| crystal | symmetry | case | theory | remark | result | measured |
|---|---|---|---|---|---|---|
| Mg2GaPN4 | Pmn21 | Cu substituting for Mg, 12.5% Cu | HSE06 | doubtful | calculated widest band gap in the vicinity of the Fermi level 2.098 eV | - |
| MoNi8 | I4/mmm | neutral H interstitial, 27-atom cell | HSE06 | - | DOS within ~0.4 eV of EF 0.630 states/eV per atom | - |
| Pt5Ni4 | C2/m | - | r2SCAN | - | ΔHf -0.09 eV atom⁻¹ | - |
| V3Mo2Pd | P4/mmm | - | WC | - | DOS within ~0.4 eV of EF 1.037 states/eV per atom | - |
| Na2PdCl6 | - | neutral Na-on-Pd antisite defect in a sheet, supercell of 36 atoms | optB86b-vdW | - | calculated widest band gap in the vicinity of the Fermi level 1.465 eV; calculated electronic gap between occupied and empty levels 0.000 eV | - |
| La2Pd6Al | P-3m1 | - | PBEsol | - | elastic stiffness constant C33 164.9 GPa; elastic stiffness constant C44 32.17 GPa; VRH Poisson's ratio 0.346; longitudinal wave velocity of the polycrystalline aggregate 4.363 km s⁻¹; vt (polycrystal) 2.118 km s⁻¹; θD from the mean sound velocity 268.2 K | - |
| Ir2CoGa4 | R-3m | neutral Ir-on-Co antisite defect, 28-atom supercell, referenced to the pure elements | PBEsol | - | ΔEf -0.02 eV | - |
| Ru2NiAg | Cmmm | - | HSE06 | - | DOS within ~0.4 eV of EF 0.834 states/eV per atom | - |
| ordered Cd0.8Hg0.2Te | I-4m2 | (100) surface plane, 4.6 Å slab | PBEsol | - | calculated minimum direct energy gap 1.633 eV | bulk Cd0.8Hg0.2Te (alloy, F-43m): band gap 1.05 eV (300 K, optical transmission) |
| Cd15BiSe16 | I-43m | - | optB86b-vdW | - | calculated widest band gap in the vicinity of the Fermi level 0.841 eV; calculated electronic gap between occupied and empty levels 0.000 eV | - |
| Sc14HfTi | Amm2 | neutral Hf interstitial, 32-atom cell | HISS | - | DOS within ~0.4 eV of EF 0.969 states/eV per atom | - |
| SrZnO2 | P3121 | (10-10) surface plane, 16.3 Å slab | r2SCAN+D3(BJ) | - | conduction band minimum below the vacuum level 1.90 eV | - |
| HfPtGe | Pnma | neutral interstitial Pt, supercell of 24 atoms | HSE06 | - | calculated electronic gap between occupied and empty levels 0.000 eV | - |
| MgIrZn2 | Fmmm | - | WC | - | DOS within ~0.4 eV of EF 0.345 states/eV per atom | - |
| Co2Ni3Pt5Cu6 | P1 | - | PBEsol | - | atomic volume 12.4 A^3/atom | - |
| NaCl-type SnTe | - | Mn-on-Sn substitution, 1 in every 16 substituted | PBEsol | - | calculated electronic gap between occupied and empty levels 0.000 eV | - |